{"compound": "ordered Mg1.5Cd0.5NiTe3", "space_group": "Pm, #6", "method": "SevenNet-l3i5 (machine-learned potential)", "lowest optical-branch frequency at the BZ center (negative for an imaginary mode) [1/cm]": 26.63}
{"compound": "SnSiO4", "space_group": "Cmmm", "system": "-1.2% biaxial strain in the (010) plane", "method": "rigid-ion Morse (force field)", "remark": "without LO-TO splitting", "highest-frequency Γ mode without LO–TO splitting [1/cm]": 964}
{"compound": "NaMgP", "space_group": "P63mc, #186", "method": "PET-MAD-S 1.6 (machine-learned potential)", "lowest optical-branch frequency at the BZ center (negative for an imaginary mode) [1/cm]": 67.35}
{"compound": "TlAlSb2", "space_group": "P-4m2, #115", "system": "cell parameters taken from InAlSb2", "method": "GGA-PBEsol", "lowest optical-branch frequency at the BZ center (negative for an imaginary mode) [1/cm]": 29.35}
{"compound": "NdS", "space_group": "Fm-3m", "method": "GGA-PBE", "average volume per atom [A^3/atom]": 24, "experimental value": "volume 23.03 Å³/atom (diffraction)"}
{"compound": "SrNbO3", "space_group": "Cmcm, #63", "method": "GGA-PBE", "remark": "doubtful: it includes the strain energy of another functional's geometry", "relative total energy (Pm-3m phase taken as zero) [meV atom⁻¹]": 145.9}
{"compound": "In2GaAlP4", "space_group": "P-42m", "method": "GGA-PBE", "polycrystalline shear modulus in the Voigt-Reuss-Hill approximation [GPa]": 38.71, "E_Hill [GPa]": 97.82, "elastic stiffness constant C11 [GPa]": 104.1, "elastic stiffness constant C12 [GPa]": 51.25, "elastic stiffness constant C13 [GPa]": 51.36}
{"compound": "W2MoReS8", "space_group": "Pmm2, #25", "method": "PBE+D3(BJ)", "lowest optical-branch frequency at the BZ center (negative for an imaginary mode) [1/cm]": 30.78}
{"compound": "Co7PtPd6", "space_group": "P4/mmm, #123", "system": "at 16 GPa", "method": "MACE-MPA-0 (machine-learned potential)", "average volume per atom [A^3/atom]": 12}
{"compound": "Au3Ag4In5", "space_group": "Cm", "method": "optB88-vdW", "average volume per atom [A^3/atom]": 21}
{"compound": "Ti6CN5", "space_group": "C2/m", "method": "r²SCAN", "mean density of states in a window of roughly ±0.4 eV centred on E_F [states/eV per atom]": 0.353}
{"compound": "Li2BiNbO6", "space_group": "Fm-3m, #225", "method": "GGA-PBEsol", "electron effective mass [m0]": 0.27}